First-principles data

MACE-MPA-0 (machine-learned potential) predicts that Pb4HgS3Se2 (I4mm) has a lowest optical phonon at the zone centre (negative if imaginary) of 15.87 cm⁻¹.

PBEsol+D3 predicts that rhombohedral As2 Cs1 Cu3 K2 (R$\bar{3}$m, rhombohedral) has a calculated smallest direct gap of 0.854 eV.

optB88-vdW predicts that HfZrTiSe6 (P312) has a formation energy of -1.4 eV per atom.

HSE03 gives tetragonal Ga1 In3 Li4 (P4/mmm, tetragonal) (constrained to the Mg$_{4}$In$_{3}$Ga lattice) a calculated band gap of 0.0 eV.

PBEsol predicts that monoclinic As8 Ca3 Ga4 Sr3 (C2, monoclinic) (remark: doubtful) has a static dielectric constant of 22.

r2SCAN gives hexagonal cobalt monoboride (P6$_{3}$/mmc, hexagonal) a volume of 8 Å³ per atom. Measurements on CoB (Pnma) find a volume of 7.86 Å³/atom (diffraction).

HSE06 gives orthorhombic Al2 Cd3 In1 Y6 (Immm, orthorhombic) a calculated band gap of 0.0 eV.

SevenNet-0 (machine-learned potential) gives tetragonal Bi1 Nd2 O2 (I4/mmm, tetragonal) a formation energy of -2.6 eV per atom.

PBEsol gives cubic Ga2 O1 Sc6 (Fm$\bar{3}$m, cubic) (constrained to the Sc$_{6}$Al$_{2}$O lattice) an electron-phonon coupling constant λ of 0.427 and an electrons' mean free path at 300 K of 3.198 nm.

PET-OMAD-S+D3(BJ) (machine-learned potential) gives triclinic Al1 Cl5 H2 (P1, triclinic) a lowest optical phonon at the zone centre (negative if imaginary) of 49.10 cm⁻¹.

HSE06 gives trigonal Hf1 S8 Ti2 Zr1 (P3m1, trigonal) a calculated smallest direct gap of 1.252 eV.

r²SCAN+D3(BJ) gives tetragonal Ga2 Po1 S4 (I4/m, tetragonal) a static dielectric constant of 13.

MACE-MPA-0+D3(BJ) (machine-learned potential) gives PbAlBHfSe6 (R3) a volume of 24 Å³ per atom.

rVV10 gives VS2 (R-3m) (+0.8% biaxial strain in the (0001) plane) a calculated band gap of 0.0 eV.

PBEsol predicts that tetragonal Hg1 Mg1 S2 (P$\bar{4}$m2, tetragonal) has an elastic constant C13 of 51.68 GPa, an elastic constant C33 of 64.81 GPa, an elastic constant C44 of 24.07 GPa, a Poisson's ratio (Hill average) of 0.371, a longitudinal speed of sound in a polycrystal of 3.999 km/s and a transverse speed of sound in a polycrystal of 1.810 km/s.

PBEsol gives Li4SrSb2 (R-3m) a static dielectric constant of 17.